Simulation summary

revPBE run on scandium aluminate perovskite finished: stiffness matrix element C33 = 364 GPa, stiffness matrix element C44 = 106 GPa, stiffness matrix element C66 = 140 GPa
r2SCANh run on antifluorite magnesium germanide in #225 finished: stiffness matrix element C33 = 127 GPa, stiffness matrix element C44 = 49.9 GPa, stiffness matrix element C66 = 49.9 GPa [measured: C44 = 47 GPa (single crystal, 298 K, adiabatic)]
vdW-DF3-opt2 run on lead (Pb) in #225 finished: stiffness matrix element C33 = 51.9 GPa, stiffness matrix element C44 = 19.1 GPa, stiffness matrix element C66 = 19.1 GPa [measured: C44 = 14.9 GPa (single crystal, 300 K)]
PBE0 run on rocksalt samarium monotelluride, explicit 4f valence electrons finished: stiffness matrix element C33 = 85.4 GPa, stiffness matrix element C44 = 16.1 GPa, stiffness matrix element C66 = 16.1 GPa
HSEsol run on lead fluorobromide (PbBrF) in #129 finished: stiffness matrix element C33 = 42.8 GPa, stiffness matrix element C44 = 22.0 GPa, stiffness matrix element C66 = 32.9 GPa
PBE0 run on BaB6 in Pm-3m finished: stiffness matrix element C33 = 409 GPa, stiffness matrix element C44 = 113 GPa, stiffness matrix element C66 = 113 GPa
HSE06 run on spinel tin nitride in #227 finished: stiffness matrix element C33 = 297 GPa, stiffness matrix element C44 = 146 GPa, stiffness matrix element C66 = 146 GPa
HSE06 run on akimotoite (magnesium metasilicate) in #148 finished: stiffness matrix element C33 = 375 GPa, stiffness matrix element C44 = 106 GPa, stiffness matrix element C66 = 156 GPa [measured: C33 = 382 GPa (ilmenite structure, 298 K), C44 = 106 GPa (ilmenite, single crystal), C66 = 152 GPa (ilmenite, single crystal)]
HSE06 run on hafnium tin carbide MAX phase finished: stiffness matrix element C33 = 253 GPa, stiffness matrix element C44 = 102 GPa, stiffness matrix element C66 = 96.2 GPa
r2SCAN0 run on BaZnF4 in Cmc21 finished: stiffness matrix element C33 = 89.7 GPa, stiffness matrix element C44 = 22.0 GPa, stiffness matrix element C66 = 30.9 GPa
revPBE+D3 run on diaspore (aluminium oxyhydroxide) in #62 finished: stiffness matrix element C33 = 269 GPa, stiffness matrix element C44 = 93.7 GPa, stiffness matrix element C66 = 127 GPa
rVV10 run on yttrium gallium garnet (Y3Ga5O12) in #230 finished: stiffness matrix element C33 = 255 GPa, stiffness matrix element C44 = 83.9 GPa, stiffness matrix element C66 = 83.9 GPa [measured: C44 = 95.5 GPa (garnet, single crystal, 300 K)]
PBE0 run on karrooite (MgTi2O5) in Cmcm finished: stiffness matrix element C33 = 276 GPa, stiffness matrix element C44 = 83.8 GPa, stiffness matrix element C66 = 57.6 GPa
revPBE run on Fe2P in P-62m finished: stiffness matrix element C33 = 300 GPa, stiffness matrix element C44 = 102 GPa, stiffness matrix element C66 = 96.7 GPa
vdW-DF2 run on beryllium (Be) in #194 finished: stiffness matrix element C33 = 383 GPa, stiffness matrix element C44 = 167 GPa, stiffness matrix element C66 = 142 GPa [measured: C33 = 336.4 GPa (hcp, single crystal, 298 K), C44 = 162.5 GPa (single crystal, 298 K, adiabatic), C66 = 132.8 GPa]
PBE+U run on cubic nickel disulfide finished: stiffness matrix element C33 = 141 GPa, stiffness matrix element C44 = 55.6 GPa, stiffness matrix element C66 = 55.6 GPa
PBE+D3 run on cerium(III) phosphate (CePO4) in #14 finished: stiffness matrix element C33 = 174 GPa, stiffness matrix element C44 = 48.9 GPa, stiffness matrix element C66 = 43.8 GPa
AM05 run on AlB2-type VB2 in P6/mmm finished: stiffness matrix element C33 = 521 GPa, stiffness matrix element C44 = 252 GPa, stiffness matrix element C66 = 297 GPa
PBE run on B20 cobalt monosilicide in #198 finished: stiffness matrix element C33 = 367 GPa, stiffness matrix element C44 = 120 GPa, stiffness matrix element C66 = 120 GPa [measured: C44 = 118.5 GPa (single crystal, 6.5 K, sound velocities)]
LDA run on rocksalt silver chloride finished: stiffness matrix element C33 = 97.8 GPa, stiffness matrix element C44 = 4.5 GPa, stiffness matrix element C66 = 4.5 GPa [measured: C44 = 6.24 GPa (single crystal)]
PBE+D3 run on RhCeAs in #62 finished: stiffness matrix element C33 = 224 GPa, stiffness matrix element C44 = 53.8 GPa, stiffness matrix element C66 = 47.9 GPa
optB86b-vdW run on Cu2Y in #74 finished: stiffness matrix element C33 = 131 GPa, stiffness matrix element C44 = 17.4 GPa, stiffness matrix element C66 = 18.5 GPa
RPBE run on zincblende cadmium telluride finished: stiffness matrix element C33 = 41.1 GPa, stiffness matrix element C44 = 17.5 GPa, stiffness matrix element C66 = 17.5 GPa [measured: C44 = 20 GPa (single crystal)]
B3LYP run on ferroelectric sodium nitrite finished: stiffness matrix element C33 = 58.5 GPa, stiffness matrix element C44 = 12.5 GPa, stiffness matrix element C66 = 11.7 GPa